Simulation summary

Crystal & Space group & Case & Method & Remark & Result & lab value \\
\hline
HfPd$_3$Au$_2$ & Cmmm, #65 & - & hybrid DFT (HSE06) & - & wavenumber of the lowest-lying optical phonon at the Brillouin zone centre (negative if imaginary) 83.46 1/cm & - \\
CsLiZnTe$_2$ & I$\bar{4}$m2, #119 & - & DFT (PBEsol) & - & static dielectric constant κ 10.9 & - \\
Mg$_2$ZnO$_3$ & Cc, #9 & - & DFT (LDA) & - & computed E$_g$^dir 2.254 eV & - \\
Ge & C2/m, #12 & - & DFT (PBEsol) & - & wavenumber of the lowest-lying optical phonon at the Brillouin zone centre (negative if imaginary) 45.81 1/cm; average κ$_L$ at 300 K 18.25 W/(m·K); κ$_l$,avg (300 K, no isotope scattering) 19.49 W/(m·K) & Ge (diamond, Fd-3m): thermal conductivity 60.2 W/(m K) (300 K) \\
B$_2$NP & Pmn2$_1$, #31 & at a pressure of 9 GPa & PBEsol+D3(BJ) & - & volume per atom 8.2 Å³/atom & - \\
TiNb$_2$Ni$_2$Ru & I4/mmm, #139 & - & r2SCAN+rVV10 & doubtful: the cell and its end members may not have kept one structure & enthalpy of mixing ΔH$_{mix}$ from the P4/mmm end members TiNb$_2$Ru$_3$ and TiNb$_2$Ni$_3$ -12.12 meV/atom & - \\
Ni$_7$Cu & Fm$\bar{3}$m, #225 & - & DFT (PBEsol) & - & density of states N(E) averaged over approximately E$_F$ ± 0.2 eV 1.390 states/eV per atom; spin polarization near the Fermi level -73.12 %; maximum atom-resolved spin moment 0.614 μB & - \\
RhIr$_7$ & Fm$\bar{3}$m, #225 & - & DFT (r2SCAN) & - & D$_{calc}$ 21.27 g/cm³; mean distance to the closest neighbouring atom 2.714 Å; cell length a 7.677 Å; mean Rh-site bond distance (CN = 12) 2.714 Å & - \\
zincblende CdTe & F$\bar{4}$3m, #216 & +1.5% shear, axes [001] and [110] & MN15 & - & computed band gap 2.37 eV & unstrained CdTe (F-43m): band gap 1.44 eV (298 K) \\
InGa$_5$P$_6$ & R3, #146 & - & PBEsol+D3(BJ) & - & volume per atom 20.3 Å³/atom & - \\
TiHf3B4 & Pmm2 & - & r2SCAN+SOC & - & density of states N(E) averaged over approximately E$_F$ ± 0.2 eV 0.489 states/eV per atom & - \\
Zr$_2$PdCu$_2$ & I4/mmm, #139 & - & DFT (PBEsol) & - & elastic stiffness constant C$_{33}$ 182.0 GPa; elastic stiffness constant C$_{44}$ 59.18 GPa; Poisson's ratio (Hill) 0.409 & - \\
GeP & P$\bar{6}$m2, #187 & - & r2SCAN+D3(BJ) & - & volume per atom 17.0 Å³/atom & GeP (C2/m): volume 20.75 Å³/atom (90 K, diffraction) \\
In$_2$S$_2$BrI & Cm, #8 & - & rVV10 & - & computed E$_g$^dir 1.107 eV & - \\
cubic CdSe & F$\bar{4}$3m, #216 & biaxially strained by +2.4% in the (110) plane & PET-OMAD-S (machine-learned potential) & - & strain energy E$_s$ 7.807 meV/atom; average in-plane stress (tensile positive) 1.848 GPa & - \\
Ca$_2$Mg$_3$Pd & R$\bar{3}$m, #166 & - & DFT (PBEsol) & - & E$_{form}$ -0.28 eV atom⁻¹ & - \\